[r2SCAN meta-GGA] Y3LuB4 [Cm], -0.8% isotropic strain within the (001) plane: volume = 17.8 Å³ per atom
[DFT-LDA] Cs2KI3 [P-3m1]: volume = 47.5 Å³ per atom
[PET-OMat-S (machine-learned potential)] NaLiPbGeS4 [I-4]: volume = 22.6 Å³ per atom
[TM] hcp Sc [P63/mmc]: volume = 24.4 Å³ per atom; vs measured: volume 24.81 Å³/atom (diffraction)
[r2SCAN+rVV10] C6Br4O6Ru2 [C2/m], at p = 0.5 GPa: volume = 18.3 Å³ per atom
[MACE-MPA-0 (machine-learned potential)] Nb2Pd [I4/mcm]: volume = 17.6 Å³ per atom
[r2SCAN meta-GGA] InAl2SbAs2 [Immm]: volume = 21.9 Å³ per atom
[r2SCAN+D3(BJ)-ATM] Zr2PdAl3 [R-3m], under uniaxial strain of +3% in the [1-100] direction: volume = 17.5 Å³ per atom